Q: What does DD-r2SCANH with spin-orbit coupling give for monoclinic HfSnO4 in P2/c, #13?
A: The calculated band gap is 6.36 eV.

Q: What does evGW0 give for SrZnAs2O7 in P21/c?
A: The calculated band gap is 6.72 eV.

Task: estimate the r2SCAN+rVV10 result for hexagonal Sc3Pt2In3 in P-62m, #189.
Answer: calculated band gap 0.00 eV

Q: What does r²SCAN give for orthorhombic Ta3B4 in Immm, #71?
A: The calculated band gap is 0.00 eV.

Q: What does HSE give for Ba3Pd2Sn2 in Pbcm?
A: The calculated band gap is 0.00 eV.

Q: What does HSE give for NaScSnO4 in Pmc21?
A: The calculated band gap is 4.56 eV.

Q: What does HSE give for PbZn26O27 in F-43m?
A: The calculated band gap is 1.58 eV.

Task: estimate the HSE result for monoclinic AgAuO2 in P21/c, #14.
Answer: calculated band gap 1.82 eV

Q: What does r²SCAN give for Sc3SiN2 in P63/mmc?
A: The calculated band gap is 0.00 eV.

Task: estimate the r²SCAN result for orthorhombic rubidium triborate in P212121, #19.
Answer: calculated band gap 6.09 eV

Task: estimate the r2SCAN+rVV10 result for triclinic Hg8Zn3CoTe12 in P1, #1.
Answer: calculated band gap 0.44 eV

Task: estimate the HSE result for monoclinic Ag4SnSe5 in P21/c, #14.
Answer: calculated band gap 0.00 eV

Experiment gives HfNCl (R-3m) a band gap of 3.5 eV (β, indirect, approximate).
Q: What does evGW0 give for beta-hafnium nitride chloride?
A: The calculated band gap is 3.74 eV.

Experiment gives Na2Ti3O7 (P21/m) an optical gap of 3.7 eV (pristine, undoped, UV-vis diffuse reflectance).
Q: What does HSE give for monoclinic sodium trititanate in P21/m, #11?
A: The calculated band gap is 4.85 eV.

Task: estimate the r2SCAN+rVV10 result for orthorhombic Lu3Co2Ga3 in Cmcm, #63.
Answer: calculated band gap 0.00 eV

Task: estimate the HSE result for gamma-Ba4Ta2O9 in P63/m, #176.
Answer: calculated band gap 5.65 eV

Q: What does HSE give for trigonal NaCaAlF6 in P-31c, #163?
A: The calculated band gap is 9.60 eV.

Task: estimate the r²SCAN result for tetragonal NaAcS2 in I41/amd, #141.
Answer: calculated band gap 3.12 eV

Experimentally, Hf3N4 (I-43d) has a band gap of 1.8 eV (at an unstated temperature, by x-ray absorption and emission).
Q: What does DD-r2SCANH with spin-orbit coupling give for cubic hafnium(IV) nitride in I-43d, #220?
A: The calculated band gap is 1.84 eV.

Experimentally, Y3Co (Pnma) has a band gap of 0 eV (a metal, no gap).
Task: estimate the r²SCAN result for orthorhombic Y3Co in Pnma, #62.
Answer: calculated band gap 0.00 eV

Task: estimate the r2SCAN+rVV10 result for triclinic In3AsSe6 in P-1, #2.
Answer: calculated band gap 1.04 eV

Q: What does HSE give for CuHgInTe3 in C2221?
A: The calculated band gap is 0.65 eV.

Q: What does r2SCANh give for Mg3HgTe4 in P-43m?
A: The calculated band gap is 2.07 eV.

Q: What does HSE give for NaSnSbTe3 in Imm2?
A: The calculated band gap is 0.00 eV.